Simulation summary

At the WC level, wurtzite InN shows a volume per atom of 15.5 A^3/atom. Experiment gives it a volume of 15.39 Å³/atom (diffraction).

According to PBE+SOC, LiNbO2 in P6_3/mmc, No. 194 has a volume per atom of 9.7 A^3/atom. Experimentally, it has a volume of 9.66 Å³/atom (diffraction).

According to DFT-PBE, HfZr3O8 in C2/c has a volume per atom of 11.5 A^3/atom.

According to rigid-ion Morse (force field), Ca2ZrSnO6 in P4/mmm (at 10 GPa) has a volume per atom of 12.9 A^3/atom.